First-principles data

Compound  Symmetry  System  measured  Method  Remark  Result
w-boron nitride  -  -  BN (hexagonal, AA' stacking, P63/mmc): highest zone-centre phonon = 1367 cm⁻¹ (infrared spectroscopy)  rev-vdW-DF2  without LO-TO splitting  highest zone-center phonon frequency 1116 cm⁻¹
CNbW  Pmn21  -  -  r²SCAN  -  bulk modulus 297 GPa
hcp zinc  -  at 15 GPa  Zn (hcp, P63/mmc) at ambient pressure: resistivity = 5.8 μΩ cm (293 K)  PBEsol  -  resistivity at 300 K 3.2 μΩ cm
B2 IrAl  Pm-3m  -  -  PET-OMAD-S (machine-learned potential)  -  bulk modulus 227 GPa
AgAl  P63/mmc  -  -  PBEsol  -  density of states within about 0.2 eV of the Fermi level 0.288 states/eV per atom; mean Fermi velocity 9.581 10⁵ m/s; shear modulus (Hill average) 30.55 GPa; Young's modulus (Hill average) 83.55 GPa; elastic constant C11 136.8 GPa; elastic constant C12 97.63 GPa
GeMoW  R3m  -  -  r²SCAN  -  bulk modulus 198 GPa
Mo2TaW  Fm-3m  -  -  PBEsol  -  elastic Debye temperature 386.5 K
zinc blende indium phosphide  -  at 1.5 GPa  InP (zincblende, F-43m) at ambient pressure: band gap = 1.29 eV (300 K)  PBEsol  -  calculated band gap 0.68 eV